First-principles data

Mo3ReS4Se4 [Imm2, No. 44], Sc substitutional on Mo (next to 4 S and 2 Se), 1 in every 6 substituted by r²SCAN+rVV10 -> ΔE_sub -2.37 eV
HfRh4Ga3 [P4/mmm, No. 123], neutral antisite Rh on the Ga sublattice (site 1 of 3), cell size N_atoms = 32 by r2SCAN -> electronic density of states near the Fermi level (within about 0.4 eV) 0.405 states/eV per atom
β-zirconium monosilicide (100) surface [Cmcm, No. 63], 9.3-Å-thick slab by AM05 (remark: doubtful: it includes the strain energy of another functional's geometry) -> surface energy σ 2.62 J/m²
kotulskite (palladium monotelluride) [P6_3/mmc, No. 194] by rSCAN -> calculated band gap 0.00 eV [observed: band gap 0 eV (a metal, no gap)]
Sc4HfN5 [Immm], (010) surface, 6.7 Å film by r²SCAN+SOC (remark: doubtful: it includes the strain energy of another functional's geometry) -> surface energy σ 1.53 J/m²
Y2SbTe [P4/mmm] by PET-OMAD-S (machine-learned potential) -> B0 64 GPa
Hf4SbAsP2 [P-6m2], (11-20) surface, 5.6 Å film by rev-vdW-DF2 (remark: doubtful: it includes the strain energy of another functional's geometry) -> surface energy σ 1.83 J/m²
thortveitite-type scandium pyrogermanate, Ni substitutional on Ge, 1 in every 8 substituted by r2SCAN -> calculated energy gap between occupied and unoccupied states 0.485 eV
Hf2ZrTiN4 (11-20) surface [R-3m, No. 166], 4.7-Å-thick slab by rev-vdW-DF2 (remark: doubtful: it includes the strain energy of another functional's geometry) -> surface energy σ 3.15 J/m²
Na2ScSbS4 [P2/m, No. 10] by DD-r²SCANH -> calculated band gap 2.25 eV
Al4Co [C2/m, No. 12] by r²SCAN-L -> calculated band gap 0.00 eV
BiSb2GaSe6 [Cm, No. 8] by rVV10 -> heat of formation -0.31 eV per atom
Pt13Ag3 [Amm2, No. 38], Au substitutional on Ag (next to 1 Ag and 11 Pt), 1 in every 6 substituted by HISS -> electronic density of states near the Fermi level (within about 0.4 eV) 0.786 states/eV per atom
CuMnBiSe3 (100) surface [P2_1/m, No. 11], 15.1-Å-thick slab by HSE06 (remark: not the ground state) -> ionization energy 4.81 eV
V2Ti2O7 (010) surface [C2/m, No. 12], 4.3-Å-thick slab by HSE06 -> ionization energy 5.64 eV
ordered PbS0.2Te0.8 [C2/m, No. 12] by HSE06 -> calculated band gap 1.07 eV
LuCu2Si2 [I4/mmm, No. 139] by r²SCAN-L -> electronic density of states near the Fermi level (within about 0.2 eV) 0.202 states/eV per atom
Zr2Co3Al (10-10) surface [P6_3/mmc, No. 194], 8.7-Å-thick slab by HSE06 -> calculated band gap 0.00 eV
D019 WIr3 [P6_3/mmc, No. 194] by PET-OMat-S (machine-learned potential) -> heat of formation -0.38 eV per atom
ordered InP0.25As0.75 [R-3m, No. 166] by PBEsol -> electronic density of states near the Fermi level (within about 0.2 eV) 0.558 states/eV per atom
Pd4Au (001) surface [Immm, No. 71], 20.8-Å-thick slab by r2SCAN -> surface energy σ 1.86 J/m²
Mg2La3In4 [C2/m] by r2SCAN -> unit cell dimension a 11.78 angstrom, length of lattice vector b 4.979 angstrom, cell parameter along the c axis 9.541 angstrom, density 5.930 g/cm^3, mean nearest-neighbour distance 3.040 angstrom, angle between the a and c axes of the conventional cell 112.3 degrees
Ni2Si (dinickel silicide) [P4/nmm, No. 129], (100) face, 15.3-Å-thick slab by MS1 -> vacuum work function 4.74 eV [observed: Ni2Si (Pnma): work function 4.94 eV]
AuCuIn (001) surface [I4/mmm, No. 139], 13.6-Å-thick slab by r2SCAN -> surface energy σ 0.76 J/m²